When unstrained InP (F-43m) is measured, the volume is 25.03 Å³/atom (diffraction). We ran GFN1-xTB (tight binding) on zinc-blende InP (-0.75% uniaxial strain along [001]) and found that its volume is 26.6 Å³ per atom.

We ran GGA-PBEsol on Ba2AlTaO6 (Fm-3m) and found that its volume is 12.5 Å³ per atom.

We ran GGA-PBEsol on AgNCO (R3m) and found that its volume is 14.6 Å³ per atom.

In experiments on unstrained BP (F-43m), the volume is 11.77 Å³/atom (diffraction). When zinc-blende BP (F-43m) (-0.75% uniaxial strain along [111]) is calculated with WC, the volume is 11.7 Å³ per atom.

We ran GGA-PBEsol on HfZr3C4 (Pm-3m) and found that its volume is 12.6 Å³ per atom.

When InGaN2 (P3m1) (-2% biaxial strain in the (0001) plane) is calculated with GFN1-xTB (tight binding), the volume is 14.6 Å³ per atom.

We ran DFT-LDA on HfNb3C4 (Pm-3m) and found that its volume is 11.0 Å³ per atom.

When YB6 (Pm-3m) is calculated with TPSS, the volume is 9.8 Å³ per atom.

When ScAlN2 (R3m) is calculated with PET-OMat-S (machine-learned potential), the volume is 12.7 Å³ per atom.

Measurements on ZnAl2S4 (Fd-3m) find a volume of 17.88 Å³/atom (diffraction). We ran PET-OMAD-S (machine-learned potential) on ZnAl2S4 (Fd-3m) and found that its volume is 17.7 Å³ per atom.

We ran PET-OMAD-S (machine-learned potential) on half-Heusler YPdBi (F-43m) and found that its volume is 24.3 Å³ per atom.

We ran r²SCAN on ZrMo (Pm-3m) and found that its volume is 18.5 Å³ per atom.